monoclinic SrN (strontium mononitride) (C2/m); CHGNet 0.3.0 (machine-learned potential); volume: 22.6 Å^3/atom
orthorhombic Sc3InAl2N6 (Amm2); PET-MAD-S 1.6 (machine-learned potential) (remark: without LO-TO splitting); highest Γ-point phonon frequency: 677 1/cm
wurtsalt ZnZrN2 (P3m1); vdW-DF3-opt1; directionally averaged hole effective mass (harmonic mean): 0.460 m_0
trigonal FeCo9Ni2 (P3m1); PET-OMat-S (machine-learned potential); min. optical phonon freq. at Γ (imag. as negative): 35.18 1/cm
LiCuAg3Zn4 (Imm2), +1.5% biaxial strain in the (010) plane; HISS; density of states N(E) averaged over approximately EF ± 0.2 eV: 0.216 states/eV per atom; strain energy: 3.476 meV per atom; mean in-plane stress σ∥ (positive = tensile): 2.462 GPa
AmOBr (americium oxybromide), atomically thin sheet, +2.25% equibiaxial in-plane strain; r2SCAN (remark: doubtful; without LO-TO splitting); highest Γ-point phonon frequency: 441 1/cm
tetragonal Fe6Sc2N (P4/mmm); PBEsol+DMFT; computed bandgap energy: 0.00 eV
triclinic As2S3 (arsenic trisulfide) (P-1); HSE06+D3; unit-cell parameter a: 5.793 angstrom; lattice parameter b: 8.855 angstrom; c lattice constant: 10.61 angstrom; volumetric mass density: 3.177 g/cm3; avg. NN distance rNN: 2.251 angstrom; shortest S nearest-neighbour distance: 2.244 angstrom; vs experiment: a = 5.758, b = 8.717, c = 10.268 Å (single crystal, single-crystal X-ray diffraction, on the paper's own axes); As2S3 (auripigment (orpiment), P21/c): density = 3.49 g/cm³